First-principles data

DD-r2SCANH gives Na2LiSbSe4 in I-4 (lattice fixed to that of Na2LiPSe4) a computed band gap Eg of 2.63 eV.

SevenNet-0 (machine-learned potential) gives Ba3GeO in Pm-3m (remark: without LO-TO splitting) a highest phonon wavenumber at q = 0 (without LO–TO splitting) of 203 cm-1.

HISS predicts that Zr2FeSi3 in P6_3/mmc has an electronic density of states near the Fermi level (within about 0.4 eV) of 0.460 states/eV per atom.

HSE gives Mg3Pt3Zn2 in Immm a computed band gap Eg of 0.00 eV.

Measurements on C28H16N2 (C2/c) at ambient pressure find a volume of 10.38 Å³/atom (190 K, diffraction). HSE06+D3(BJ) gives C28H16N2 in C2/c (external pressure of 3 GPa) a V/N of 8.6 Å³ per atom.

GGA-PBEsol gives HfRuGe in P-62m an electronic density of states near the Fermi level (within about 0.2 eV) of 0.413 states/eV per atom.

GGA-PBEsol gives diindium pentatelluride (In2Te5) in C2/m a computed band gap Eg of 0.00 eV.

GGA-PBEsol predicts that TaTiCo3Cu in R3m (+1.6% uniaxial deformation along [0001]) has an electronic density of states near the Fermi level (within about 0.2 eV) of 1.319 states/eV per atom, a strain energy per atom of 3.313 meV atom⁻¹ and a stress along the uniaxial loading direction (positive for tension) of 5.024 GPa.

rev-vdW-DF2 gives ordered Ta1.75Nb0.25C in Pm an electronic density of states near the Fermi level (within about 0.4 eV) of 0.282 states/eV per atom.

DFT-LDA predicts that Co2NiIn3 in P4/mmm (remark: doubtful: it includes the strain energy of another functional's geometry) has a formation energy from the elements of 0.06 eV atom⁻¹.

GGA-PBEsol gives Cu3AlGa2Te6 in Cm (Cm order with 40% unlike pairs) an electronic density of states near the Fermi level (within about 0.4 eV) of 0.172 states/eV per atom and a ΔE relative to the P31m configuration of -12.15 meV atom⁻¹.

SCAN+rVV10 predicts that BaCrF6 in Fm-3m has a computed band gap Eg of 0.00 eV.

GGA-PBEsol gives YScGaN3 in Imm2 a V/N of 11.8 Å³ per atom.

GGA-PBEsol predicts that In3GaAl2As6 in Cm (under biaxial strain of +2.4% in the (001) plane) has a strong-absorption onset (α = 10 μm⁻¹) of 1.605 eV, a power reflection coefficient at 589 nm of 42.95 %, a refractive index at 589 nm of 4.123, an optical constant k at λ = 589 nm of 1.631, a refractive index at 193 nm of 0.948 and an optical constant k at λ = 193 nm of 2.365.

r²SCAN gives Yb2CN2O2 in P-3m1 (remark: 4f levels left out) a computed minimum direct band gap of 4.483 eV.

r²SCAN predicts that Ta4CdC3 in P6_3/mmc has a formation energy from the elements of -0.60 eV atom⁻¹.

GGA-PBEsol gives WNb6 in I4/mmm a V/N of 17.1 Å³ per atom.

PBEsol+SOC predicts that Ag3PrBi2 in P-3m1 has a magnetization M of 0.35 Bohr magnetons per atom.

GGA-PBEsol gives MgPb4SSe4 in I4/m (external pressure of 6 GPa) a V/N of 24.1 Å³ per atom.

r²SCAN gives Ca3Mn2FeO9 in P3m1 a V/N of 10.5 Å³ per atom.

GGA-PBEsol predicts that ordered Ta0.2Nb0.8N in R-3m (external pressure of 1.5 GPa) has a computed band gap Eg of 0.00 eV.

GGA-PBEsol gives LiAgCrO4 in I-4 a median optical transition energy of 4.159 eV.

HSE predicts that spinel zinc gallium oxide (under biaxial strain of +1% in the (001) plane) has a V/N of 10.5 Å³ per atom.

GGA-PBEsol gives CrRh6Sn in P4/mmm a length of lattice vector a of 3.813 Å, a cell length c of 7.675 Å, a D_calc of 11.73 g/cm³ and a mean nearest-neighbor separation of 2.634 Å.